Computed values

Formula  Symmetry  System  Functional  Remark  Result  experimental value
Cr2MoSe4Te2  P3m1  at 1.5 GPa  HSEsol  not the ground state; doubtful  theoretical VBM–CBM gap 0.00 eV  -
TiMoPt4Ag2  P-4m2  -  SevenNet-0 (machine-learned potential)  -  wavenumber of the lowest-lying optical phonon at the Brillouin zone centre (negative if imaginary) 59.79 cm^-1  -
Bi₂Sn₃Sb₆  R3m  under an applied pressure of 2 GPa  SCAN  -  electronic DOS in a window of about ±0.4 eV centered on the Fermi energy 0.413 states/eV per atom  -
VSn₄S₆Se₄  P3m1  -  r²SCAN+rVV10  -  net magnetization 0.07 μ_B/atom  -
Mg₂ZrTaN₄  P2/m  -  HSE06 hybrid DFT  -  theoretical VBM–CBM gap 0.00 eV  -
SrPd₂In  R3̄m  -  SevenNet-l3i5 (machine-learned potential)  -  K0 49 GPa  -
Mn₂Cl₂BrI  R3m  -  r²SCAN+rVV10  -  directionally averaged hole effective mass (harmonic mean) 0.647 m_0; maximum spin magnetic moment on a single atom 4.536 μ_B  -
Cd₈Pb  I4/mmm  -  r2SCAN meta-GGA  -  calculated density 8.889 g/cm^3; mean nearest-neighbor separation 3.079 Å; average of the 12 shortest interatomic distances from the Cd site 3.183 Å  -
C₆H₂F₄O₂  P2₁/c  under an applied pressure of 1.5 GPa  rVV10  -  me* 0.60 m_0  -
C6H8B2Te4  P-1  at 1 GPa  r²SCAN+D3(BJ)  -  theoretical smallest valence-to-conduction band gap at the same k-point 1.494 eV  -
YbPt  Pm3̄m  biaxially strained by +1.2% in the (111) plane  DFT (PBEsol)  -  volume per atom 19.0 A^3/atom  unstrained YbPt (Pnma): volume = 20.63 Å³/atom (diffraction)
TaSi₄C₅  P3m1  -  GFN1-xTB (tight binding)  doubtful: the cell is unstable against strain in DFT  K0 184 GPa  -